DFT results

tetragonal zircon BiVO4 (I41/amd) / AM05 / volume: 14.3 Å³ per atom; vs measured: volume = 14.63 Å³/atom (diffraction)
gamma-CuTi-type AgZr / HSE06 / volume: 20.1 Å³ per atom; vs measured: volume = 19.85 Å³/atom (diffraction)
rhombohedral GeTe / r2SCANh / volume: 28.1 Å³ per atom; vs measured: GeTe (Fm-3m): volume = 27.16 Å³/atom (diffraction)
Sn2Mn (I4/mcm) / r2SCAN / volume: 21.2 Å³ per atom; vs measured: volume = 20.13 Å³/atom (diffraction)
hexagonal MnYO3 (P63cm) / SCAN / volume: 12.3 Å³ per atom; vs measured: volume = 12.52 Å³/atom (200 K, diffraction)
L12 PdAu3 (Pm-3m) / LDA / volume: 15.9 Å³ per atom
beta-Ga2O3 (C2/m) / LDA / volume: 10.2 Å³ per atom; vs measured: volume = 10.44 Å³/atom (273 K, diffraction)
SrO2H2 (Pnma) / r2SCAN+rVV10 / volume: 11.4 Å³ per atom
Ca4GdO(BO3)3 (Cm) / revPBE / volume: 13.2 Å³ per atom; vs measured: volume = 12.49 Å³/atom (diffraction)
Mn3Sm2Sb4S12 (C2/m) / r2SCAN+D4 / volume: 21.7 Å³ per atom; vs measured: volume = 22.05 Å³/atom (293 K, diffraction)
La3Se4 (I-43d) / LAK / volume: 28.3 Å³ per atom; vs measured: volume = 26.56 Å³/atom (diffraction)
Cu2ZnSiS4 (Pmn21) / r2SCAN0 / volume: 18.1 Å³ per atom; vs measured: volume = 18.26 Å³/atom (296 K, diffraction)